Simulation summary

When Tl3AsSe3 (R3m, no. 160) is calculated with rSCAN, the volume per atom is 30.1 Å³ per atom. When it is measured, the volume is 28.50 Å³/atom (diffraction).

We ran PBEsol on Sc2InAlO6 (scandium indium aluminum oxide) (P-6m2, no. 187) and found that its ΔH_f is -2.91 eV per atom.

When β-Si3N4 (uniaxial strain ε = +1.2% along [1-100]) is calculated with PBE, the volume per atom is 10.7 Å³ per atom. When unstrained Si3N4 (P63/m) is measured, the volume is 10.40 Å³/atom (295 K, diffraction).

When MnCd3O4 (manganese cadmium oxide) (P4/mmm, no. 123) is calculated with MACE-MPA-0 (machine-learned potential), the polycrystalline shear modulus in the Voigt-Reuss-Hill approximation is 46.25 GPa, the polycrystalline Young's modulus (Hill) is 124.3 GPa, the VRH Poisson's ratio is 0.343, the v_L (polycrystal) is 5.191 km s⁻¹, the polycrystalline shear wave velocity is 2.535 km s⁻¹ and the θ_D from the mean sound velocity is 359.1 K.

We ran LDA+SOC on a nanosheet of GaSb (gallium antimonide) (using the AlSb cell parameters) (remark: doubtful) and found that its mean density of states in a window of roughly ±0.2 eV centred on E_F is 0.413 states/eV per atom.

When ordered GaSe0.25S0.75 (P3m1, no. 156) is calculated with r2SCAN+D3(BJ), the volume per atom is 22.4 Å³ per atom.

When a nanosheet of In2GaAlSe6 (indium gallium aluminum selenide) is calculated with PBE, the calculated lowest direct bandgap is 1.182 eV.

We ran PBE+D3(BJ) on 1T-TiSe2 (remark: without LO-TO splitting) and found that its highest Γ-point phonon frequency is 313 1/cm.

When Mg2ZnO3 (magnesium zinc oxide) (P-3m1, no. 164) ((0001)-plane biaxial strain: -1.2%) is calculated with r2SCAN, the E(ε) − E(0) is 3.383 meV/atom and the average in-plane stress (σ_xx + σ_yy)/2 (tensile > 0) is -4.912 GPa.

We ran r2SCAN on KMoIn2F6 (potassium molybdenum indium fluoride) (Fm-3m, no. 225) and found that its ΔH_f is -2.33 eV per atom.

We ran optB86b-vdW on Bi2Sb2P3I3 (Cm, no. 8) and found that its mean density of states in a window of roughly ±0.2 eV centred on E_F is 0.331 states/eV per atom.

When a nanosheet of GeSSe is calculated with PBEsol+SOC, the mean density of states in a window of roughly ±0.2 eV centred on E_F is 0.155 states/eV per atom.